Simulation summary

DFT-r2SCAN gives Ga₆Sb₅Bi (P4̄m2, tetragonal) a heat of formation of -0.2 eV atom⁻¹.

PET-OMat-S (machine-learned potential) predicts that LiAgCl₂ (R3̄m, rhombohedral) has a heat of formation of -1.2 eV atom⁻¹.

optB88-vdW gives InGaO₃ (C2/m, monoclinic) (remark: doubtful: it includes the strain energy of another functional's geometry) a heat of formation of -1.8 eV atom⁻¹.

DFT-PBE predicts that AuScP (P6̄2m, hexagonal) (remark: doubtful: it includes the strain energy of another functional's geometry) has a heat of formation of -0.7 eV atom⁻¹.

DFT (LDA) gives AlInCu₂Se₄ (I4̄, tetragonal) a heat of formation of -0.5 eV atom⁻¹.

DFT-PBE predicts that Pb₂Ge₂C (Cm, monoclinic) has a heat of formation of 0.6 eV atom⁻¹.

LAK predicts that Ru₆MoNb (P4/mmm, tetragonal) (remark: doubtful: it includes the strain energy of another functional's geometry) has a heat of formation of -0.1 eV atom⁻¹.

rev-vdW-DF2 gives SnIn₂CdO₆ (P3̄m1, trigonal) a heat of formation of -1.5 eV atom⁻¹.

DFT-PBEsol gives ordered Pt₂Ge₀.₅Si₀.₅ (C2/m, monoclinic) a heat of formation of -0.6 eV atom⁻¹.

DFT-PBEsol gives M'-yttrium orthotantalate a heat of formation of -3.4 eV atom⁻¹. Measurements on it find a formation enthalpy of -2067 kJ/mol (M' monoclinic, powder, 298 K, oxide melt solution calorimetry with literature oxide enthalpies).

DFT-PBEsol predicts that wurtzite AlSb (P63mc) has a heat of formation of -0.1 eV atom⁻¹. In experiments on AlSb (F-43m), the formation enthalpy is -50.2 kJ/mol, or -0.26 eV/atom.

DFT-PBE predicts that zinc-blende InP (F-43m) has a heat of formation of -0.2 eV atom⁻¹. In the lab, InP (F-43m) shows a formation enthalpy of -70.2 kJ/mol, or -0.364 eV per atom (give or take 0.023, from red phosphorus, at 298 K, by solution calorimetry in liquid tin).

rSCAN predicts that Pt₃Fe₃TaSc (P4̄m2, tetragonal) (remark: doubtful: it includes the strain energy of another functional's geometry) has a heat of formation of -0.5 eV atom⁻¹.

DFT-r2SCAN predicts that CoCu (C2/m) (C2/m order) (remark: doubtful: it includes the strain energy of another functional's geometry) has a heat of formation of 0.1 eV atom⁻¹.

DFT-PBE predicts that CuAl₂Co (P6̄m2, hexagonal) has a heat of formation of -0.2 eV atom⁻¹.

PET-MAD-S 1.6 (machine-learned potential) gives ordered PbS₀.₂Te₀.₈ (I4/mmm, tetragonal) a heat of formation of -0.5 eV atom⁻¹.

PET-MAD-S 1.6 (machine-learned potential) gives dimagnesium plumbide (P3̄m1, trigonal) a heat of formation of 0.0 eV atom⁻¹. Experimentally, Mg2Pb (antifluorite, Fm-3m) has a formation enthalpy of -52.72 kJ/mol (300 K).

MACE-MPA-0 (machine-learned potential) predicts that spinel Ti₂LiO₄ has a heat of formation of -3.0 eV atom⁻¹.

DFT-r2SCAN gives GeBi₂Sb₂Te₇ (P3m1, trigonal) (remark: doubtful: it includes the strain energy of another functional's geometry) a heat of formation of -0.2 eV atom⁻¹.

PBE+D3(BJ) gives PbAg₂SiO₄ (Pmmm, orthorhombic) a heat of formation of -0.8 eV atom⁻¹.

DFT-PBE gives NbY (Cm, monoclinic) a heat of formation of 0.3 eV atom⁻¹.

DFT-PBE predicts that InMg₁₄Sb (P6̄m2, hexagonal) has a heat of formation of 0.0 eV atom⁻¹.

revPBE predicts that Ti₂ZrPb₃O₉ (Cmmm, orthorhombic) has a heat of formation of -2.3 eV atom⁻¹.

DFT-r2SCAN gives FeCo (R3̄m, rhombohedral) (remark: doubtful: it includes the strain energy of another functional's geometry) a heat of formation of 0.0 eV atom⁻¹.